- face-centered cubic Ni, under an applied pressure of 3 GPa: DFT-PBEsol volume 10.2 Å³/atom; vs experiment: Ni (Fm-3m) at ambient pressure: volume 10.94 Å³/atom (293 K, diffraction)